Simulation summary

crystal & symmetry & system & functional & computed smallest direct gap [eV] & experiment \\
\hline
AgCuIn$_{2}$S$_{4}$ (100) surface & I$\bar{4}$, no. 82 & slab thickness = 11.2 Å & DFT (r2SCAN) & 1.288 & - \\
rock-salt thallium(I) bromide & Fm$\bar{3}$m, no. 225 & - & optB88-vdW & 2.187 & TlBr (Pm-3m): smallest direct gap = 3.02 eV \\
monoclinic aluminum niobate (100) surface & - & slab thickness = 5.8 Å & DFT-PBE & 3.856 & - \\
ferroelectric LiNbO3 & R3c & (11-20) surface, 7.7 Å film & DFT-PBEsol & 2.887 & bulk LiNbO3 (R3c): smallest direct gap = 4.3 eV (single crystal, 298 K, direct transition) \\
CdHgTe$_{2}$ (11$\bar{2}$0) surface & P3m1, no. 156 & slab thickness = 11.5 Å & DFT (r2SCAN) & 1.232 & - \\
hafnium titanate (HfTiO$_{4}$) & P$\bar{4}$2$_{1}$m, no. 113 & - & DFT-PBE & 2.539 & - \\
B4 magnesium oxide (11$\bar{2}$0) surface & - & slab thickness = 9.9 Å & DFT (r2SCAN) & 3.791 & bulk MgO (Fm-3m): band gap = 7.8 eV (direct) \\
Na$_{2}$ClBr & R$\bar{3}$m, no. 166 & - & DFT-PBE & 4.182 & - \\
cadmium chloride (CdCl$_{2}$) & R$\bar{3}$m, no. 166 & - & rSCAN & 4.216 & band gap = 6.4 eV (single crystal, near-normal-incidence reflectance) \\
silicon (Si) & - & - & SCAN & 2.857 & smallest direct gap = 3.4 eV (298 K, at Γ) \\
KNaGeF$_{6}$ & F$\bar{4}$3m, no. 216 & - & HSE06@PBE & 8.034 & - \\
β-cristobalite silica (110) surface & I$\bar{4}$2d, no. 122 & slab thickness = 8.8 Å & PBE0@PBE & 6.445 & bulk SiO2 (P42/mnm): optical gap = 8.75 eV (single crystal, 290 K, optical absorption threshold) \\
PbCd$_{4}$S$_{5}$ & C2/m, no. 12 & - & DFT (r2SCAN) & 1.955 & - \\
InYAl2N4 & P3m1 & (11-20) surface, 6.8 Å film & PBE0@PBE & 3.224 & - \\
TiO2(B) & C2/m & - & DFT-PBE & 2.929 & TiO2 (anatase, I41/amd): smallest direct gap = 3.5 eV \\
potassium aluminum molybdate (KAlMo$_{2}$O$_{8}$) & P$\bar{3}$m1, no. 164 & - & HSE06@PBE & 5.728 & - \\